Computed values

AuS2Cl (C222_1)
functional: DD-r2SCANH
calculated band gap: 1.8 eV

SrAs2SeS3 (P1)
functional: GW (G₀W₀@HSE06)
calculated band gap: 2.7 eV

lithium lanthanum sulfide (LiLaS2) (I4_1/amd)
functional: B1WC
calculated band gap: 3.1 eV

GaAl2As2Bi (Cm), on the lattice of GaAl2As2Sb
functional: evGW0@r2SCAN
calculated band gap: 1.3 eV

V4NbC4 (I4/m)
functional: SG4
calculated band gap: 0.0 eV

3R-Ta2CS2
functional: rVV10
calculated band gap: 0.0 eV

Sr-Mg-Zn compound SrMgZn2 (R3m)
functional: HSE
calculated band gap: 0.0 eV

Cd2InSbO6 (R3)
functional: TASK
calculated band gap: 2.2 eV

Ba-Hg-Sn compound BaHgSn (P-6m2)
functional: GGA-PBEsol
calculated band gap: 0.0 eV

MgCdZn2O4 (Amm2)
functional: HSE
calculated band gap: 2.3 eV

cadmium selenide (CdSe) (R3m)
functional: DD-RSH-CAM
calculated band gap: 1.9 eV
experiment: CdSe (phase not stated): band gap = 1.7 eV (n-type electrode)

lanthanum iron carbide (LaFe2C2) (Fmmm)
functional: PBEsol+DMFT
calculated band gap: 0.0 eV

lithium indium oxide (LiInO2) (I-42d)
functional: r²SCAN
calculated band gap: 2.1 eV
experiment: LiInO2 (I41/amd): optical gap = 4.0 eV (from a Tauc plot, at an unstated temperature, by diffuse reflectance, on a powder)

TiP-type ZrAs, at a pressure of 2.5 GPa
functional: r²SCAN
calculated band gap: 0.0 eV
experiment: ZrAs (P63/mmc) at ambient pressure: band gap = 0 eV (metallic, no gap)

RuAsSe (P2_1/c), same cell size and shape as FeAsSe
functional: optB88-vdW
calculated band gap: 0.7 eV

beryllium zinc cadmium telluride (Be2ZnCdTe4) (Pc)
functional: HSEsol
calculated band gap: 2.7 eV

La-Ag-Zn compound LaAg4Zn2 (I4/mmm), same cell size and shape as LaAg4Al2
functional: r²SCAN
calculated band gap: 0.0 eV

NaAlPb2O6 (R3)
functional: GGA-PBEsol
calculated band gap: 0.7 eV

CdS (P42/mnm), -1.2% uniaxial strain along [110]
functional: evGW@r2SCAN
calculated band gap: 2.6 eV
experiment: unstrained CdS (hexagonal): band gap = 2.5 eV (direct, bulk)

Cs-Ba-Sr-Bi compound Cs4BaSr3Bi4 (I-42m), +1.6% biaxial strain parallel to (001), zero out-of-plane strain
functional: r2SCANh
calculated band gap: 1.4 eV

TiRu2Al3 (Pm)
functional: GGA-PBEsol
calculated band gap: 0.0 eV

Hf-Rh-Ga compound HfRh2Ga (Immm)
functional: SG4
calculated band gap: 0.0 eV

LaYInZn (F-43m)
functional: GGA-PBEsol
calculated band gap: 0.0 eV

tungsten phosphide (WP2) (Cmc2_1), biaxially strained by -2% in the (001) plane
functional: HSE
calculated band gap: 0.0 eV
experiment: unstrained WP2 (Cmc21): band gap = 0 eV (a metal, no gap)

Ga7P3As3Sb (R3m)
functional: HSE
calculated band gap: 0.6 eV

indium gallium aluminum phosphide (InGa2AlP4) (Pmm2)
functional: HISS
calculated band gap: 2.4 eV

gold gallium telluride (AuGaTe2) (I-42d), same cell size and shape as AgGaTe2
functional: HISS
calculated band gap: 0.5 eV

LiInSSe (I2_12_12_1)
functional: HSE
calculated band gap: 2.9 eV

Ga3PSb2 (I-4m2)
functional: HSE
calculated band gap: 0.9 eV

calcium lead telluride (Ca2PbTe3) (P-3m1)
functional: HSE
calculated band gap: 2.2 eV

stannite-type Cu2HgSiTe4
functional: revTPSS
calculated band gap: 0.2 eV

Cd3Pt4Zn (I4/mmm)
functional: HSE
calculated band gap: 0.0 eV